## Br4CuNa3 (I-42m, tetragonal)
r2SCAN+rVV10 results
volume: 30.6 Å³/atom

## Al3Sb3Y10 (P-62m, hexagonal), 121Sb Mössbauer spectroscopy
r²SCAN results
isomer shift against InSb (Sb): 1.54 mm/s
quadrupole coupling (Sb): -4.43 mm/s
field gradient Vzz (Sb): 10.1 ×10²¹ V/m²
field gradient's asymmetry (Sb): 0.26

## CFeTi3 (Cmcm, orthorhombic)
r²SCAN results
states at the Fermi level: 0.62 per eV per atom

## GeHfO6Sr2 (P4/mmm, tetragonal)
r²SCAN results
electrons per atom (filled shells, O 2p): 5.1
band centre from the valence band top (filled shells, O 2p): -2.14 eV

## AgLaSc2 (P4mm, tetragonal)
r²SCAN results
resistivity times mean free path along worst axis: 55.3 ×10⁻¹⁶ Ω m²
spin polarisation of current: -1 %

## tetragonal cupric chromite (I41/amd, tetragonal)
r2SCAN+U results
other spins edge below the valence band top: 0.71 eV
other spins edge above the conduction band bottom: 2.19 eV

## NiRhF6 (P312)
r2SCAN+U results
site moments (Ni): 1.76 μB
site moments (Rh): 0.60 μB
site moments (F): 0.07 μB

## C6H16CdN2O11 (C2/c)
r2SCAN+rVV10 results
volume: 8.6 Å³/atom
experiment: volume 9.24 Å³/atom (293 K, diffraction)